{"compound": "rhombohedral MoNbP3V", "space_group": "R3", "system": "biaxially strained by +0.8% in the (0001) plane", "method": "SevenNet-0 (machine-learned potential)", "remark": "without LO-TO splitting", "top zone-centre optical mode [1/cm]": 326}
{"compound": "trigonal As2Cu3Y", "space_group": "P-3m1", "system": "at the lattice parameters of YCu3P2", "method": "DFT (PBEsol)", "remark": "without LO-TO splitting", "top zone-centre optical mode [1/cm]": 267}
{"compound": "trigonal LaO3Y", "space_group": "P3m1", "system": "biaxially strained by -0.75% in the (0001) plane", "method": "DFT (r2SCAN)", "remark": "without LO-TO splitting", "top zone-centre optical mode [1/cm]": 492}
{"compound": "trigonal Pb2SeTe", "space_group": "P-3m1", "method": "DFT (PBEsol)", "remark": "without LO-TO splitting", "top zone-centre optical mode [1/cm]": 124}
{"compound": "tetragonal CuIn5Zr", "space_group": "P4/mmm", "method": "PET-MAD-S 1.6 (machine-learned potential)", "remark": "without LO-TO splitting", "top zone-centre optical mode [1/cm]": 175}
{"compound": "monoclinic GaIn3S3Te", "space_group": "Pm", "system": "biaxially strained by +1.5% in the (001) plane", "method": "DFT (PBEsol)", "remark": "without LO-TO splitting", "top zone-centre optical mode [1/cm]": 325}
{"compound": "orthorhombic Al2B2InN5", "space_group": "Imm2", "method": "optPBE-vdW", "remark": "without LO-TO splitting", "top zone-centre optical mode [1/cm]": 910}
{"compound": "orthorhombic GeLi2SSe2", "space_group": "Imm2", "method": "hybrid DFT (HSE06)", "remark": "without LO-TO splitting", "top zone-centre optical mode [1/cm]": 365}
{"compound": "hexagonal MoP", "space_group": "P-6m2", "system": "+2.4% shear, axes [11-20] and [0001]", "method": "PET-OMAD-S (machine-learned potential)", "remark": "without LO-TO splitting", "top zone-centre optical mode [1/cm]": 421, "experiment": "unstrained MoP (P-6m2): highest zone-centre phonon = 409 cm⁻¹ (single crystal, Raman at room temperature)"}
{"compound": "tetragonal Br5K2P", "space_group": "I4mm", "system": "at the lattice parameters of K2PCl5", "method": "DFT (r2SCAN)", "remark": "without LO-TO splitting", "top zone-centre optical mode [1/cm]": 414}
{"compound": "orthorhombic IrO4W", "space_group": "Cmmm", "method": "DFT (PBEsol)", "remark": "without LO-TO splitting", "top zone-centre optical mode [1/cm]": 741}
{"compound": "monoclinic O3PbTi", "space_group": "P2_1/m", "method": "DFT (r2SCAN)", "remark": "without LO-TO splitting", "top zone-centre optical mode [1/cm]": 803, "experiment": "O3PbTi (tetragonal perovskite, P4mm): highest zone-centre phonon = 626.8 cm⁻¹ (ceramic, 300 K, unpolarised Raman)"}
{"compound": "tetragonal CaRhSn", "space_group": "P4/nmm", "method": "hybrid DFT (HSE06)", "remark": "without LO-TO splitting", "top zone-centre optical mode [1/cm]": 210}
{"compound": "orthorhombic BiNbO4", "space_group": "Cmc2_1", "method": "SevenNet-0 (machine-learned potential)", "remark": "without LO-TO splitting", "top zone-centre optical mode [1/cm]": 823, "experiment": "BiNbO4 (Pnna): highest zone-centre phonon = 894 cm⁻¹ (powder, Raman scattering at room temperature)"}
{"compound": "triclinic Ag4S5Se3Si2Zn2", "space_group": "P1", "method": "DFT (PBEsol)", "remark": "without LO-TO splitting", "top zone-centre optical mode [1/cm]": 498}
{"compound": "hexagonal AlSnY", "space_group": "P-6m2", "system": "at the lattice parameters of LaAlSn", "method": "PET-OMat-S (machine-learned potential)", "remark": "without LO-TO splitting", "top zone-centre optical mode [1/cm]": 291}